{"formula": "Br2CSc2", "sg": "R-3m", "xc": "QSGW with the vertex", "bandgap Eg (QSGW + vertex) [eV]": 1.97, "Eg^dir (QSGW + vertex) [eV]": 2.31}
{"formula": "ZrNCl (zirconium nitride chloride)", "sg": "R-3m", "xc": "QSGW with the vertex", "bandgap Eg (QSGW + vertex) [eV]": 3.34, "Eg^dir (QSGW + vertex) [eV]": 3.72, "observed": "band gap = 2.5 eV, smallest direct gap = 3.4 eV (at an unstated temperature, by optical absorption)"}